First-principles data

crystal & space group & system & functional & remark & result & measured \\
\hline
Ca2 Cu3 (10-10) & #164 & 10.6 Å thick layer & DFT-r2SCAN & - & surface energy 1.08 J/m2 & - \\
Al5 As1 P4 (010) & #8 & 3.9 Å thick layer & r2SCAN+D4 & - & electron affinity 3.64 eV & - \\
Sb4Se3Te3 & Cm & sheet, 1 layer & DFT (LDA) & doubtful & electron affinity 4.78 eV & - \\
Cd3 S3 Te1 Zn1 & #156 & neutral antisite Zn on the Te sublattice (Zn_{Te}), 32-atom supercell, elemental reference states & mBEEF & doubtful: it includes the strain energy of another functional's geometry & defect formation energy 2.40 eV & - \\
Co1 Fe2 Sn3 & #65 & substitutional Pd on the Co site (Pd_{Co}), substituted fraction x = 1/6 & DFT-PBEsol & - & density of states within about 0.4 eV of the Fermi level 0.849 states/eV per atom; spin polarisation near the Fermi level -39.20 %; net spin moment of the cell 14.65 μB; largest spin moment on one atom 1.529 μB & - \\
Al5 Co2 Pt1 Ru2 & #99 & neutral Al-site vacancy (V_{Al}) (site 2 of 5), 40-atom supercell, elemental reference states & r2SCAN+rVV10 & - & defect formation energy 4.41 eV & - \\
VGaO3 & P63/mmc & - & DFT-r2SCAN & - & volume 10.3 Å³/atom & - \\
PbSbO2I & Cmcm & (100) surface, 8.6 Å film & DFT-r2SCAN & - & electron affinity 4.41 eV & - \\
Ag2CuAl4 & Cm & - & DFT-PBEsol & - & volume 15.5 Å³/atom & - \\
Ba2 Bi1 Cu2 S5 (010) & #12 & 8.1 Å thick layer & EV93 & - & density of states within about 0.2 eV of the Fermi level 0.525 states/eV per atom & - \\
Ag5 Al2 (10-11) & #166 & 12.5 Å thick layer & EAM (force field) & - & surface energy 1.06 J/m2 & - \\
Mo2C & P-31m & (10-10) surface, 4.5 Å film & DFT-PBEsol & - & density of states within about 0.2 eV of the Fermi level 1.047 states/eV per atom & - \\
Ni2SiO4 & Fd-3m & Sc substituting for Ni, 1 in 16 & PBEsol+DMFT & - & largest lasting moment of a d shell in the paramagnet 1.883 μB; largest instantaneous moment of a d shell 1.916 μB & - \\
MoRu4Al3 & I4/mmm & - & MACE-MPA-0 (machine-learned potential) & - & volume 14.0 Å³/atom & - \\
rock-salt PbSe & Fm-3m & Be substituting for Pb, 1 in 16 & PET-OMat-S (machine-learned potential) & - & substitution energy 0.39 eV & - \\
wurtzite GaP & #186 & - & DFT-HSE06 & - & calculated widest gap near the Fermi level 2.176 eV; calculated gap between filled and empty levels 2.176 eV & GaP (P63mc): band gap 2.19 eV (nanostructure, film, 10 K, photoluminescence excitation) \\
Sr2RhAuN & P4/mmm & - & GAM & - & calculated band gap 0.00 eV & - \\
CsCl-type RuAl & - & substitutional vanadium on the Ru site, substituted fraction x = 1/16 & DFT-r2SCAN & doubtful: the result may have an error that comes from the set-up or the analysis & mean distance from the doped site to its 8 nearest neighbours 2.657 Å & - \\
Al1 In2 Sc3 & #123 & neutral Sc-site vacancy (V_{Sc}) (next to 8 In and 4 Sc), 24-atom supercell, elemental reference states & LAK & doubtful: it includes the strain energy of another functional's geometry & defect formation energy 0.85 eV & - \\
Ga1 Mg1 (11-20) & #187 & 7.9 Å thick layer & HSE12 & doubtful: it includes the strain energy of another functional's geometry & surface energy 0.68 J/m2 & - \\
RbMnVBr6 & P312 & (11-20) surface, 13.3 Å film & GAM & - & density of states within about 0.2 eV of the Fermi level 0.574 states/eV per atom; spin polarisation near the Fermi level 100 %; largest spin moment on one atom 4.521 μB & - \\
Ca3 Mn1 Ni1 O6 & #167 & substitutional Sn on the Mn site (Sn_{Mn}), substituted fraction x = 1/4 & r2SCAN+rVV10 & not the ground state & calculated widest gap near the Fermi level 2.281 eV; calculated gap between filled and empty levels 2.281 eV & - \\
Fr1 H3 K2 (11-20) & #164 & 4.1 Å thick layer & DFT-HSE06 & - & calculated band gap 3.24 eV & - \\
Al1 Pd6 Ta1 & #123 & - & DFT-r2SCAN & - & density of states within about 0.4 eV of the Fermi level 0.207 states/eV per atom & - \\
Ca1 F6 Ti1 (100) & #12 & 12.3 Å thick layer & DFT (LDA) & - & ionization energy 9.49 eV & - \\
Ba1 Ga2 In1 Zn1 (100) & #44 & 11.3 Å thick layer & DFT (LDA) & doubtful: it includes the strain energy of another functional's geometry & surface energy 0.89 J/m2 & - \\
SrCu4Sn2 & I4/mcm & (101) surface, 8.4 Å film & DFT-r2SCAN & - & surface energy 0.97 J/m2 & - \\
MoW2O8 & Amm2 & V substituting for W (7-fold site), 1 in 6 & DFT-HSE06 & doubtful: the cell isn't fully relaxed & density of states within about 0.4 eV of the Fermi level 0.142 states/eV per atom & - \\
CdS & Pmmn & (010) surface, 19.1 Å film & SCAN & - & calculated smallest direct gap 1.755 eV & bulk CdS (P63mc): band gap 2.53 eV (298 K) \\
Cr1 F6 Mg1 & #148 & substitutional In on the Cr site (In_{Cr}), substituted fraction x = 1/4 & LDA+U & - & net spin moment of the cell 5 μB; largest spin moment on one atom 1.758 μB & - \\
BaRhO6I & P312 & (11-20) surface, 10.5 Å film & DFT-r2SCAN & - & surface energy 1.00 J/m2 & - \\
Mo2SSe2Te & Cm & Bi substituting for Te (site 2 of 2), 1 in 4 & r2SCAN+D3(BJ) & - & lattice constant a 27.29 Å; lattice constant b 3.308 Å; lattice constant c 5.757 Å; mean distance from the doped site to its 3 nearest neighbours 2.859 Å; change in volume per atom 0.118 % & - \\